Al8Co2Fe (Immm, #71) was studied in r2SCAN meta-GGA, where its cell volume per atom equals 13.6 Å³ per atom.
GaNiO3 (P-1, #2) was studied in r2SCAN+U, where its cell volume per atom equals 9.4 Å³ per atom.
HfTe (Pnma) was studied in r2SCAN meta-GGA, where its cell volume per atom equals 24.0 Å³ per atom.
Within r2SCAN meta-GGA, wurtzite CdS (P6_3mc, #186) is found to have a cell volume per atom of 25.4 Å³ per atom. As measured, it has a volume of 25.12 Å³/atom (diffraction).